First-principles data

1. tetragonal ZrNbC2 in P4/mmm, 1/1 superlattice: r2SCAN calculated VBM–CBM gap 0.00 eV
2. antifluorite rubidium telluride in Fm-3m: HSE06 calculated VBM–CBM gap 2.60 eV; vs experimental value: Rb2Te (phase not stated): band gap 3.3 eV
3. hexagonal osmium in P6_3/mmc: LDA calculated VBM–CBM gap 0.00 eV; vs experimental value: band gap 0 eV (a metal, no gap)
4. tetragonal ScAlN2 in P-4m2: HSE06 calculated VBM–CBM gap 3.34 eV
5. rhombohedral potassium lanthanum sulfide in R-3m, pressure: 4.5 GPa: PBEsol calculated VBM–CBM gap 2.35 eV; vs experimental value: KLaS2 (R-3m): band gap 3.82 eV (doped, band edge in photoluminescence excitation)
6. gamma-lithium metaborate, +0.75% isotropic strain within the (001) plane: PW91 calculated VBM–CBM gap 7.37 eV; vs experimental value: unstrained LiBO2 (P21/c): optical gap 7.56 eV (vacuum-UV transmission cutoff)
7. cubic Y3PbS4 in Pm-3m: LDA calculated VBM–CBM gap 0.00 eV
8. tetragonal HfMoC2 in P-4m2: r2SCAN calculated VBM–CBM gap 0.00 eV